Computed values

Calculations on TaVSn₂ (I4mm) (at 1 GPa) with HISS yield a calculated band gap of 0.0 eV.
Calculations on PtPbSeTe (Pmn2₁) with HSE06 yield a calculated band gap of 0.0 eV.
Calculations on MnWF6 (R-3) with HSE06 (remark: doubtful) yield a calculated band gap of 1.9 eV.
With HSE06, we obtain for Sr₂AuO₂Br (R-3m) (on the lattice of Ba2AuO2Br) a calculated band gap of 3.8 eV.
With HSE06, we obtain for rutile ruthenium dioxide (-2.25% biaxial strain in the (001) plane) a calculated band gap of 0.0 eV. In the lab, unstrained RuO2 (rutile, P42/mnm) shows a band gap of 0 eV (metallic, no gap).
With HSE06, we obtain for LuCuNO (P4/mmm) a calculated band gap of 0.0 eV.
With r²SCAN, we obtain for Cs₂RbTlCl₄ (I4/mmm) (+2% uniaxial strain along [001]) a calculated band gap of 4.4 eV.
Calculations on HfPtPdCu (I-4m2) (+2.4% biaxial strain in the (001) plane, other dimensions held) with HSE06 yield a calculated band gap of 0.0 eV.
Calculations on Hg₅SSe₂Te₂ (R3m) with PBEsol yield a calculated band gap of 0.0 eV.
With HSE06, we obtain for ordered KSe₀.₅S₀.₅ (P6₃mc) (+4.5% biaxial strain in the (0001) plane) a calculated band gap of 2.3 eV.
Calculations on cesium lithium sulfate (CsLiSO₄) (F-43m) with HSE06 yield a calculated band gap of 7.1 eV.
Calculations on CdMg4Se4Te (Imm2) with HSE06 yield a calculated band gap of 2.3 eV.
Calculations on YTaN₂O (Pmc2₁) with MN12-SX yield a calculated band gap of 2.6 eV. As measured, YTaN2O (alloy, Pnma) has a band gap of 2.1 eV (diffuse reflectance).
With HSE06, we obtain for Cs₂Au₂HfSe₃S (P1) a calculated band gap of 1.9 eV.
With DD-RSH-CAM, we obtain for ordered Ba₀.₇₅Ca₀.₂₅Te (P4/mmm) a calculated band gap of 2.7 eV.
With HISS, we obtain for MgAgCu₂ (P4/mmm) a calculated band gap of 0.0 eV.